Formula, Symmetry, measured, Functional, Result
GeBiSbSe4, R3m, -, rev-vdW-DF2, lattice constant a 4.061 Å; lattice constant c 39.14 Å; density 6.408 g/cm³; mean distance to the nearest neighbour 2.812 Å; mean spacing of the layers 13.05 Å
Ga2NP, P-4m2, -, GGA-PBE, lattice constant a 3.568 Å; lattice constant c 5.024 Å
β-MoGe2, I4/mmm, "a = 3.313, c = 8.195 Å (β, X-ray diffraction), density 8.91 g/cm³ (β, MoSi2 type, calculated from X-ray cell)", GGA-PBE, lattice constant a 3.334 Å; lattice constant c 8.285 Å; density 8.699 g/cm³; mean distance to the nearest neighbour 2.692 Å; shortest distance between two atoms 2.682 Å
α-GeSe, -, "a = 10.84 Å (orthorhombic layered alpha phase, powder, Pnma setting, X-ray diffraction reference card, on the paper's own axes), density 5.6 g/cm³", rev-vdW-DF2, lattice constant a 11.00 Å; lattice constant b 3.892 Å; lattice constant c 4.382 Å; density 5.365 g/cm³; mean distance to the nearest neighbour 2.589 Å; mean spacing of the layers 5.502 Å